Calculated properties

| Compound | Space group | Case | Method | Remark | Result | expt. |
|---|---|---|---|---|---|---|
| tungsten indium oxide (WInO4) | #164 | - | mBEEF | doubtful: it includes the strain energy of another functional's geometry | E_f -2.05 eV per atom | - |
| Fe5Al3 intermetallic | #65 | +0.75% [001] uniaxial strain | HISS | doubtful: the cells may be in different spin or electronic states, so their differences needn't come from the stated change | magnetic moment 1.51 μB/atom | - |
| Co7Rh intermetallic | #139 | - | r2SCAN | - | cell volume per atom 11.5 Å³/atom | - |
| tantalum oxide (Ta2O5) | #12 | under an applied pressure of 6 GPa | PET-OMAD-S (machine-learned potential) | - | cell volume per atom 13.0 Å³/atom | Ta2O5 (Pmmm) at ambient pressure: volume 12.73 Å³/atom (diffraction) |